Simulation summary

* Ti5VAg8 (Cmmm), -1.2% biaxial strain in the (001) plane: DFT-PBEsol (remark: not the ground state) magnetic moment per atom 0.14 μB/atom
* tetragonal FePd6Ni (P4/mmm, No. 123): DFT-PBEsol magnetic moment per atom 0.71 μB/atom
* tetragonal RuTiTaO6 (P42nm, No. 102), -1.5% biaxial strain parallel to (001): hybrid DFT (HSE06) magnetic moment per atom 0.11 μB/atom
* tetragonal V2Fe2PtNi3 (I4mm, No. 107), lattice fixed to that of Mn2Fe2PtNi3: DFT-PBEsol magnetic moment per atom 0.74 μB/atom
* LuCrO4 (C2/c): DFT-PBEsol (remark: doubtful: it relaxed to a cell whose proportions differ from the given one's by over 8%) magnetic moment per atom 0.17 μB/atom
* orthorhombic La3LuCo4Sn2 (Amm2, No. 38), 4.5 GPa: DFT-PBEsol magnetic moment per atom 0.10 μB/atom
* Mn5B2 (C2/c), +2% uniaxial strain along [010]: DFT-PBEsol magnetic moment per atom 0.25 μB/atom
* monoclinic TiFeSe2F2 (Pm, No. 6): hybrid DFT (HSE06) magnetic moment per atom 0.67 μB/atom
* tetragonal Fe6GaTl (P4/mmm, No. 123), -1.5% biaxial strain parallel to (001): DFT-PBEsol magnetic moment per atom 1.75 μB/atom
* tetragonal IrCo5Ni (I4mm, No. 107): DFT-PBEsol magnetic moment per atom 1.22 μB/atom
* trigonal Fe2Si (P-3m1, No. 164): DFT (r2SCAN) magnetic moment per atom 0.67 μB/atom
* tetragonal SrPdMnGe2 (I-4m2, No. 119): DFT-PBEsol magnetic moment per atom 0.62 μB/atom
* monoclinic Ce4IrSeS2 (P2/m, No. 10), lattice fixed to that of La4IrSeS2: DFT-PBEsol magnetic moment per atom 0.44 μB/atom
* triclinic Zr2CrWTa4C8 (P-1, No. 2), +3% biaxial strain parallel to (001): DFT (r2SCAN) magnetic moment per atom 0.14 μB/atom
* tetragonal Fe4PtPd3 (P4/mmm, No. 123): hybrid DFT (HSE06) magnetic moment per atom 1.83 μB/atom
* fct FePt: hybrid DFT (HSE06) magnetic moment per atom 1.81 μB/atom [measured: net moment 1.7 μB/atom]